DFT results

Within r2SCAN meta-GGA, NaGd2TaO6 in P21/c is found to have a field gradient Vzz (Na) of -1.05 ×10²¹ V/m², a field gradient's asymmetry (Na) of 0.82, a quadrupole coupling size (Na) of 2.65 MHz, a highest NQR line (Na) of 1.46 MHz, a field gradient Vzz (Gd) of 19.5 ×10²¹ V/m² and a field gradient's asymmetry (Gd) of 0.97.
Within r2SCAN+U, NiPdO3 in C2/c is found to have a field gradient Vzz (Ni) of 3.77 ×10²¹ V/m², a field gradient's asymmetry (Ni) of 0.48, a quadrupole coupling size (Ni) of 14.8 MHz and a highest NQR line (Ni) of 7.67 MHz.
C11H11ClN2O3 in P-1 was studied in r2SCAN+rVV10, where its field gradient Vzz (Cl) equals 37.7 ×10²¹ V/m², its field gradient's asymmetry (Cl) equals 0.01, its quadrupole coupling size (Cl) equals 74.5 MHz and its highest NQR line (Cl) equals 37.2 MHz.
TlRhF6 in C2/m was studied in r2SCAN+rVV10, where its field gradient Vzz (Tl) equals 20.5 ×10²¹ V/m², its field gradient's asymmetry (Tl) equals 0.52, its field gradient Vzz (Rh) equals 6.21 ×10²¹ V/m² and its field gradient's asymmetry (Rh) equals 0.46.
Within r2SCAN+rVV10, C9H7Br2NO2 in Cc is found to have a field gradient Vzz (N) of -7.53 ×10²¹ V/m², a field gradient's asymmetry (N) of 0.07, a quadrupole coupling size (N) of 3.72 MHz and a highest NQR line (N) of 2.85 MHz.
CaAgSn2 in P4/mmm was studied in r2SCAN meta-GGA, where its field gradient Vzz (Ca) equals 0.24 ×10²¹ V/m², its field gradient's asymmetry (Ca) equals 0.00, its quadrupole coupling size (Ca) equals 0.232 MHz, its highest NQR line (Ca) equals 0.050 MHz, its field gradient Vzz (Ag) equals -1.33 ×10²¹ V/m² and its field gradient's asymmetry (Ag) equals 0.00.
Within r2SCAN+rVV10, K6ZnP5 in Pmmn is found to have a field gradient Vzz (Zn) of 11.9 ×10²¹ V/m², a field gradient's asymmetry (Zn) of 0.89, a quadrupole coupling size (Zn) of 35.2 MHz and a highest NQR line (Zn) of 9.46 MHz.
Within r2SCAN+rVV10, Tl2MgUSe4 in P2/m is found to have a field gradient Vzz (Mg) of -0.21 ×10²¹ V/m², a field gradient's asymmetry (Mg) of 0.28, a quadrupole coupling size (Mg) of 1.03 MHz and a highest NQR line (Mg) of 0.305 MHz.
SrAgGa2Al in I-4m2 was studied in r2SCAN meta-GGA, where its field gradient Vzz (Ga) equals -1.75 ×10²¹ V/m², its field gradient's asymmetry (Ga) equals 0.92, its quadrupole coupling size (Ga) equals 7.25 MHz, its highest NQR line (Ga) equals 4.11 MHz, its field gradient Vzz (Al) equals -1.07 ×10²¹ V/m² and its field gradient's asymmetry (Al) equals 0.00.
Within r2SCAN meta-GGA, ZrRh2Zn in P4/mmm is found to have a field gradient Vzz (Zr) of 0.16 ×10²¹ V/m², a field gradient's asymmetry (Zr) of 0.00, a quadrupole coupling size (Zr) of 0.687 MHz, a highest NQR line (Zr) of 0.206 MHz, a field gradient Vzz (Rh) of -8.49 ×10²¹ V/m² and a field gradient's asymmetry (Rh) of 0.53.
Sn3Ge in P-4m2 was studied in r2SCAN meta-GGA, where its field gradient Vzz (Ge) equals -0.42 ×10²¹ V/m², its field gradient's asymmetry (Ge) equals 0.00, its quadrupole coupling size (Ge) equals 1.98 MHz and its highest NQR line (Ge) equals 0.330 MHz.
Within r2SCAN meta-GGA, PrNi5Sn in P63/mmc is found to have a field gradient Vzz (Sn) of -10.8 ×10²¹ V/m² and a field gradient's asymmetry (Sn) of 0.00.
Ni2HfGeO6 in R3 was studied in r2SCAN+U, where its field gradient Vzz (Hf) equals 4.00 ×10²¹ V/m², its field gradient's asymmetry (Hf) equals 0.00, its quadrupole coupling size (Hf) equals 326 MHz, its highest NQR line (Hf) equals 69.8 MHz, its field gradient Vzz (Ge) equals 1.44 ×10²¹ V/m² and its field gradient's asymmetry (Ge) equals 0.00.
Within r2SCAN meta-GGA, Co2RuGa3 in P4/mmm is found to have a field gradient Vzz (Co) of -2.45 ×10²¹ V/m², a field gradient's asymmetry (Co) of 0.31, a quadrupole coupling size (Co) of 24.9 MHz, a highest NQR line (Co) of 5.29 MHz, a field gradient Vzz (Ru) of -2.71 ×10²¹ V/m² and a field gradient's asymmetry (Ru) of 0.76.
Within r2SCAN meta-GGA, Mg4Cu2Ga3 in C2/m is found to have a field gradient Vzz (Cu) of 1.61 ×10²¹ V/m², a field gradient's asymmetry (Cu) of 0.40, a quadrupole coupling size (Cu) of 8.54 MHz and a highest NQR line (Cu) of 4.38 MHz.
Within r2SCAN+rVV10, SrAgSbSe3 in P21/m is found to have a field gradient Vzz (Ag) of 3.45 ×10²¹ V/m², a field gradient's asymmetry (Ag) of 0.13, a field gradient Vzz (Sr) of 3.36 ×10²¹ V/m², a field gradient's asymmetry (Sr) of 0.08, a quadrupole coupling size (Sr) of 24.8 MHz and a highest NQR line (Sr) of 4.13 MHz.
Within r2SCAN meta-GGA, CeHfFe2H6 in R-3m is found to have a field gradient Vzz (Hf) of 16.4 ×10²¹ V/m², a field gradient's asymmetry (Hf) of 0.00, a quadrupole coupling size (Hf) of 1340 MHz, a highest NQR line (Hf) of 287 MHz, a field gradient Vzz (Fe) of 5.85 ×10²¹ V/m² and a field gradient's asymmetry (Fe) of 0.00.
ScCo2 in P63/mmc was studied in r2SCAN meta-GGA, where its field gradient Vzz (Sc) equals -0.30 ×10²¹ V/m², its field gradient's asymmetry (Sc) equals 0.00, its quadrupole coupling size (Sc) equals 1.58 MHz and its highest NQR line (Sc) equals 0.338 MHz.
Within r2SCAN meta-GGA, Sr2AgIn in P21/m is found to have a field gradient Vzz (Ag) of -13.2 ×10²¹ V/m², a field gradient's asymmetry (Ag) of 0.21, a field gradient Vzz (In) of 5.29 ×10²¹ V/m², a field gradient's asymmetry (In) of 0.58, a quadrupole coupling size (In) of 98.7 MHz and a highest NQR line (In) of 16.0 MHz.
Within r2SCAN meta-GGA, KHgF4 in I4/mcm is found to have a field gradient Vzz (K) of -1.14 ×10²¹ V/m², a field gradient's asymmetry (K) of 0.00, a quadrupole coupling size (K) of 1.67 MHz, a highest NQR line (K) of 0.834 MHz, a field gradient Vzz (F) of 18.6 ×10²¹ V/m² and a field gradient's asymmetry (F) of 0.06.
Within r2SCAN meta-GGA, Sc3Ru in Cmcm is found to have a field gradient Vzz (Ru) of 4.14 ×10²¹ V/m², a field gradient's asymmetry (Ru) of 0.41, a quadrupole coupling size (Ru) of 46.0 MHz and a highest NQR line (Ru) of 13.4 MHz.
Within r2SCAN meta-GGA, Cs3AcTa2O8 in P-3m1 is found to have a field gradient Vzz (Ac) of -9.47 ×10²¹ V/m², a field gradient's asymmetry (Ac) of 0.00, a field gradient Vzz (Ta) of -4.64 ×10²¹ V/m², a field gradient's asymmetry (Ta) of 0.00, a quadrupole coupling size (Ta) of 356 MHz and a highest NQR line (Ta) of 76.2 MHz.
strontianite (SrCO3) in Pnma was studied in r2SCAN meta-GGA, where its field gradient Vzz (Sr) equals 1.10 ×10²¹ V/m², its field gradient's asymmetry (Sr) equals 0.07, its quadrupole coupling size (Sr) equals 8.11 MHz, its highest NQR line (Sr) equals 1.35 MHz, its field gradient Vzz (C) equals 3.12 ×10²¹ V/m² and its field gradient's asymmetry (C) equals 0.03. Measurements on it find a field gradient asymmetry of 0.16 (for Sr, by nuclear magnetic resonance, on a powder) and a quadrupole coupling of 8.4 MHz (for Sr, for ⁸⁷Sr, by nuclear magnetic resonance, on a powder).
Within r2SCAN meta-GGA, CaCoNiAs2 in I-4m2 is found to have a field gradient Vzz (As) of 13.9 ×10²¹ V/m², a field gradient's asymmetry (As) of 0.06, a quadrupole coupling size (As) of 105 MHz and a highest NQR line (As) of 52.4 MHz.
K2SrGeO4 in I-4 was studied in r2SCAN meta-GGA, where its field gradient Vzz (Sr) equals 8.86 ×10²¹ V/m², its field gradient's asymmetry (Sr) equals 0.00, its quadrupole coupling size (Sr) equals 65.3 MHz, its highest NQR line (Sr) equals 10.9 MHz, its field gradient Vzz (Ge) equals 3.74 ×10²¹ V/m² and its field gradient's asymmetry (Ge) equals 0.00.
Within r2SCAN+rVV10, C2H8CaO6P2 in C2/c is found to have a field gradient Vzz (Ca) of 2.53 ×10²¹ V/m², a field gradient's asymmetry (Ca) of 0.97, a quadrupole coupling size (Ca) of 2.50 MHz, a highest NQR line (Ca) of 0.481 MHz, a field gradient Vzz (C) of 0.22 ×10²¹ V/m² and a field gradient's asymmetry (C) of 0.86.
Within r2SCAN meta-GGA, ZrIn3 in I4/mmm is found to have a field gradient Vzz (Zr) of -0.42 ×10²¹ V/m², a field gradient's asymmetry (Zr) of 0.00, a quadrupole coupling size (Zr) of 1.79 MHz and a highest NQR line (Zr) of 0.536 MHz.
C9H12N4O in P-1 was studied in r2SCAN+rVV10, where its field gradient Vzz (O) equals -11.9 ×10²¹ V/m², its field gradient's asymmetry (O) equals 0.88, its quadrupole coupling size (O) equals 7.35 MHz and its highest NQR line (O) equals 1.98 MHz.
Within r2SCAN meta-GGA, TiNb3N4 in Pm-3m is found to have a field gradient Vzz (Ti) of 0.00 ×10²¹ V/m², a field gradient Vzz (Nb) of 0.76 ×10²¹ V/m², a field gradient's asymmetry (Nb) of 0.00, a quadrupole coupling size (Nb) of 5.85 MHz and a highest NQR line (Nb) of 0.974 MHz.
Na2AgBi in Cmcm was studied in r2SCAN+rVV10, where its field gradient Vzz (Bi) equals 23.9 ×10²¹ V/m², its field gradient's asymmetry (Bi) equals 0.94, its quadrupole coupling size (Bi) equals 243 MHz and its highest NQR line (Bi) equals 37.5 MHz.
Cu2SF in Imma was studied in r2SCAN meta-GGA, where its field gradient Vzz (S) equals 3.56 ×10²¹ V/m², its field gradient's asymmetry (S) equals 0.05, its quadrupole coupling size (S) equals 5.97 MHz, its highest NQR line (S) equals 2.99 MHz, its field gradient Vzz (F) equals 9.36 ×10²¹ V/m² and its field gradient's asymmetry (F) equals 0.09.
C4H12N2O10Se2V2 in P21/c was studied in r2SCAN+rVV10, where its field gradient Vzz (N) equals -2.70 ×10²¹ V/m², its field gradient's asymmetry (N) equals 0.81, its quadrupole coupling size (N) equals 1.34 MHz, its highest NQR line (N) equals 1.27 MHz, its field gradient Vzz (V) equals -6.77 ×10²¹ V/m² and its field gradient's asymmetry (V) equals 0.54.